rMGGAC gives Te (tellurium) (space group No. 152) (uniaxial [0001] strain of +1%, laterally clamped) a computed smallest direct gap of 1.158 eV. As measured, unstrained Te (P3221) has a band gap of 0.33 eV.